DFT results

DFT (r2SCAN) run on GaAl3O6 [P-1, #2] finished: aa component of the lattice thermal conductivity tensor at 300 K (BTE with r2SCAN force constants) = 19.74 W/(m·K), lattice thermal conductivity along the b axis at 300 K (BTE, r2SCAN) = 24.33 W/(m·K), r2SCAN BTE lattice thermal conductivity along c at 300 K = 22.40 W/(m·K), r2SCAN BTE mean free path Λ50 at 50% thermal conductivity accumulation at 300 K = 95.7 nm, isotopically pure average lattice thermal conductivity at 300 K (r2SCAN, BTE) = 22.39 W/(m·K), fractional four-phonon contribution to the inverse lifetime of heat-carrying phonons at 300 K from Boltzmann transport theory at the r2SCAN level = 2.6 %
r2SCAN+U run on Fe2CrVO6 [R3, #146] finished: crystallographic density Dx = 5.13 g/cm^3, E_hull (compound itself excluded from the hull) = 17 meV/atom
r2SCAN+rVV10 run on WMo2S6 [Cmcm], temperature: 300 finished: r2SCAN BTE lattice thermal conductivity along c at 300 K = 3.35 W/(m·K)
Boltzmann equation in PET-MAD, on a structure that the potential relaxed and DFT didn't run on FeNiSb6 [Pn-3, #201], temperature: 300, grain: 50 finished: average lattice thermal conductivity at 300 K from the Boltzmann transport equation with a machine-learned potential = 6.80 W/(m·K), lattice thermal conductivity along the most conductive direction at 300 K from the Boltzmann transport equation with a machine-learned potential = 6.80 W/(m·K), lattice thermal conductivity along the least conductive direction at 300 K (BTE, machine-learned potential) = 6.80 W/(m·K), max/min LTC anisotropy at 300 K (MLIP-BTE) = 1.00, mean phonon thermal conductivity κph at 300 K for isotopically pure material (Boltzmann transport, machine-learned force field) = 6.85 W/(m·K), average phonon linewidth as a percentage of frequency at 300 K from a BTE calculation with a machine learning potential (MLP) = 0.52 % [experiment: Fe0.5Ni0.5Sb3 (alloy, skutterudite, Im-3): thermal conductivity = 3 W/(m K) (lattice part, approximate)]
DFT (r2SCAN) run on Cu6Sn5 [C2/c, #15] finished: calculated band gap Eg = 0.00 eV [experiment: band gap = 0 eV (metallic, no gap)]
hybrid DFT (HSE06) run on Hf2TiNb3O9N3 [P2_1, #4] finished: static εr = 23.1
hybrid DFT (HSE06) run on YVO4 [I41/amd] finished: calculated minimum direct energy gap = 4.49 eV [experiment: optical gap = 4.0 eV (absorption edge, approximate)]
DFT (r2SCAN) run on WC-type niobium mononitride finished: formation energy from the elements = -1.33 eV atom⁻¹ [experiment: NbN (ε, hexagonal, P63/mmc): formation enthalpy = -236.6 kJ/mol]
GW (G₀W₀@r2SCAN) run on V2O5 [P4/n] finished: calculated band gap Eg = 2.63 eV [experiment: V2O5 (Pmmn): band gap = 2.17 eV (n-type, bulk oxide)]
hybrid DFT (HSE06) run on Ba3LaRuO6 [R-3c, #167] finished: wavenumber of the most intense infrared band calculated with HSE06 = 424 cm^-1, HSE06 IIR of the most intense line = 2569 km/mol per formula unit, HSE06 total integrated infrared absorption intensity per unit volume = 42.01 km/mol per Å³, HSE06-calculated ratio of the strongest infrared line's strength to the summed strength of all lines = 33 %, highest zone-centre vibrational wavenumber from HSE06, excluding the LO shift = 545 cm^-1
DFT (r2SCAN) run on VFeCoBe [F-43m, #216] finished: modulus of elasticity in shear = 156 GPa, modulus of elasticity = 386 GPa
DFT (r2SCAN) run on Cs3Fe4Co2As6 [Immm] finished: crystallographic density Dx = 5.53 g/cm^3, E_hull (compound itself excluded from the hull) = 45 meV/atom, cohesive energy of the solid = 3.52 eV atom⁻¹, DOS at the Fermi level = 0.33 per eV per atom
G₀W₀@r2SCAN, before the exciton run on ZnAlSbTe [Pmn2_1, #31] finished: calculated G0W0 band gap without excitonic effects = 2.35 eV
DFT (PBEsol) run on Sc2SbBr2 [P-3m1, #164], wavelength: 555, thickness: 200 finished: CIE 1976 colour parameter b* = -7, chroma C* = 7, planar-surface αs = 67 %, visible light transmittance of a film 200 nm thick = 3 %, bandwidth of hyperbolic dispersion = 0.56 eV, reflectance difference between polarizations at 555 nm = 14 points
r2SCAN+rVV10 run on LiTaI6 [R-3, #148] finished: mean atomic volume = 34.9 Å^3/atom
r2SCAN's bands fitted to HSE06's (with spin-orbit coupling) run on ZnRh2Se4 [Fd-3m, #227], temperature: 600, bands: hse06, carriers: electrons, doping: 19 finished: bandgap of the input band structure (HSE06 with SOC) = 1.18 eV
phonons alone in r2SCAN, at 300 K run on Sc2MgTiB4N2 [R3m] finished: r2SCAN electron mean free path at 300 K, including any spin-orbit correction = 11.8 nm, resistivity due to electron-phonon scattering at 300 K = 31.37 micro-ohm cm
DFT (r2SCAN) run on Hg2Cd [Pnnm, #58] finished: formation energy from the elements = 0.01 eV atom⁻¹
hybrid DFT (HSE06) run on aluminium sulfide [R-3c, #167] finished: total magnetic moment per atom = 0.00 μB/atom
r2SCAN+rVV10 run on NaAlTe2 [I4/mcm, #140] finished: mean atomic volume = 28.7 Å^3/atom
r2SCAN+rVV10 run on PbLaInTe3 [Imm2, #44] finished: total magnetic moment per atom = 0.00 μB/atom
DD-r2SCANH run on CaCo2O4 [P2/m, #10] finished: offset of the lowest direct gap above the band gap computed with DD-r²SCANH = 0.10 eV
Meep, on r2SCAN with the gap of HSE06 run on PbPtO2 [Cmcm, #63] finished: wire grid polarizer contrast ratio at 248 nm = 32.1 dB, wire-grid polarizer transmittance at 248 nm = 45 %
DFT (r2SCAN) run on lithium gallium oxide [Cm, #8] finished: calculated minimum direct energy gap = 2.20 eV [experiment: LiGaO2 (Pna21): band gap = 5.6 eV (powder, optical band gap)]